Simulation summary

Task: estimate the PBE result for HfMoV2S8 (#10).
Answer: DOS within ~0.4 eV of EF 0.650 states/eV per atom

Q: What does PET-MAD-S 1.6 (machine-learned potential) give for MgZn2S2Se (Imm2)?
A: The isotropic shear modulus μ (Hill approximation) is 27.27 GPa and the VRH Young's modulus is 71.74 GPa.

Q: What does PET-OMAD-S+D3(BJ) (machine-learned potential) give for Zn3Se2Te (#186)?
A: The lowest q = 0 optical phonon frequency ν_opt (minus sign if imaginary) is 25.61 cm^-1.

Task: estimate the revTPSS result for TaNb4N5 (C2/m) (at 15 GPa).
Answer: DOS within ~0.2 eV of EF 0.361 states/eV per atom

Task: estimate the PBE+U result for Li2Ni2SbO6 (#20).
Answer: largest single-site spin moment (m_max) 1.750 μB

Q: What does MACE-MPA-0 (machine-learned potential) give for Au2PbSnO4 (#164)?
A: The isotropic shear modulus μ (Hill approximation) is 22.96 GPa, the VRH Young's modulus is 61.72 GPa, the C11 is 91.56 GPa, the C12 is 46.79 GPa, the C13 is 44.33 GPa and the C33 is 151.0 GPa.

Q: What does PBEsol give for IrMn (P4/mmm) (-1.5% uniaxial strain along [110]) (remark: doubtful)?
A: The largest single-site spin moment (m_max) is 1.048 μB.

Q: What does PBE give for Dy2CrC2 (P42/mnm)?
A: The ΔEf is -0.24 eV atom⁻¹.

Task: estimate the PBE result for PtRu2GaAl2 (#65) (at 2.5 GPa).
Answer: maximum first-shell bond length around gallium 2.618 angstrom and relative volume change -1.200 %

Task: estimate the PET-OMAD-S+D3(BJ) (machine-learned potential) result for ordered InSe0.5S0.5 (#160) (+1.5% biaxial strain in the (0001) plane) (remark: without LO-TO splitting).
Answer: highest optical phonon frequency at Γ 259 cm^-1

Task: estimate the B3LYP result for ordered Sn0.5Si0.5C (#186).
Answer: calculated direct gap Eg,dir 3.863 eV

Task: estimate the HSE06 result for a two-dimensional (2D) nanosheet of CdSc2Se4.
Answer: calculated direct gap Eg,dir 2.198 eV

Task: estimate the vdW-DF-cx result for ordered Ge0.75Si0.25 (#115).
Answer: ΔEf 0.01 eV atom⁻¹

Q: What does PBE give for PtNi3Ge4 (#6)?
A: The DOS within ~0.2 eV of EF is 0.333 states/eV per atom.

Task: estimate the rev-vdW-DF2 result for hexagonal Ge2Sb2Te5 (P-3m1) (-1% uniaxial strain along [1-100]).
Answer: mean lateral strain ε_lat 0.308 %

Q: What does PBEsol give for ordered Zr0.5Hf0.5O2 (#11)?
A: The volume is 11.5 A^3/atom.

Task: estimate the PBE result for CsCu2Br3 (Cmcm) (on the lattice of CsCu2I3) (remark: without LO-TO splitting).
Answer: highest optical phonon frequency at Γ 170 cm^-1

Q: What does PBEsol give for La3AlO6 (#156)?
A: The me* is 0.65 m_0.

Q: What does PBE+D3(BJ) give for In8Te3Se3S2 (#156) (+2.4% uniaxial strain along [1-100]) (remark: doubtful: the gap is so narrow that the bands may be crossed or inverted)?
A: The calculated direct gap Eg,dir is 0.130 eV.

Task: estimate the revPBE result for Pt2Ag2AlAs (#99) (+1% biaxial strain in the (100) plane).
Answer: calculated energy band gap 0.00 eV

Q: What does PET-OMat-S+D3(BJ) (machine-learned potential) give for rhombohedral MoS2 (+1.2% uniaxial strain along [11-20]) (remark: without LO-TO splitting)?
A: The highest optical phonon frequency at Γ is 450 cm^-1.
In experiments on unstrained MoS2 (P63/mmc), the highest zone-centre phonon is 470 cm⁻¹ (300 K, infrared reflectivity).

Q: What does PBEsol give for Pd3Ni4 (#160) (no spin)?
A: The a-axis length is 2.623 angstrom, the c is 43.44 angstrom, the density is 10.66 g/cm^3 and the mean distance to the closest neighbouring atom is 2.509 angstrom.

Q: What does PBEsol give for CsCNS (#62) (+0.5% biaxial strain in the (001) plane)?
A: The a-axis length is 7.971 angstrom, the b-axis lattice constant is 6.263 angstrom, the c is 8.225 angstrom, the density is 3.090 g/cm^3, the mean distance to the closest neighbouring atom is 1.784 angstrom and the shortest center-to-vertex distance in the Cs coordination polyhedron is 3.123 angstrom.
As measured, CsCNS (Pnma) has a = 7.978, b = 6.332, c = 8.332 Å (diffraction, on the paper's own axes). As measured, unstrained CsCNS (orthorhombic, Pnma) has a density of 2.98 g/cm³.

Q: What does PET-OMAD-S (machine-learned potential) give for B4 MgO (-2% biaxial strain in the (10-10) plane) (remark: without LO-TO splitting)?
A: The highest optical phonon frequency at Γ is 544 cm^-1.
In the lab, unstrained MgO (rocksalt, Fm-3m) shows a highest zone-centre phonon of 396 cm⁻¹ (single crystal, 300 K, infrared spectroscopic ellipsometry).

Task: estimate the HSE06@PBE result for InGa2P3 (#44) (at 1 GPa).
Answer: calculated energy band gap 2.15 eV

Q: What does PET-OMat-S (machine-learned potential) give for zinc-blende InP?
A: The volume is 26.5 A^3/atom.
When it is measured, the volume is 25.41 Å³/atom (diffraction).

Task: estimate the WC result for TaW3 (#65).
Answer: DOS within ~0.2 eV of EF 0.379 states/eV per atom and ⟨vF⟩ 7.524 10⁵ m/s

Task: estimate the MACE-MPA-0 (machine-learned potential) result for Re3Ir (#139) (+1% biaxial strain in the (001) plane).
Answer: volume 15.0 A^3/atom

Q: What does PBE give for NaBiTi2O6 (#12)?
A: The ΔEf is -2.43 eV atom⁻¹.

Task: estimate the PBEsol result for AgHgIn6 (P-6m2) (-1% biaxial strain in the (0001) plane).
Answer: volume 23.7 A^3/atom

Task: estimate the PBEsol result for TaCrMo2N4 (#187) (-2.25% uniaxial strain along [11-20]).
Answer: volume 9.4 A^3/atom

Task: estimate the PBE result for Cd2SeSO8 (#38) (-0.8% biaxial strain in the (001) plane).
Answer: maximum first-shell bond length around selenium 1.695 angstrom and lattice strain Δd/d0 of the (001) planes 0.815 %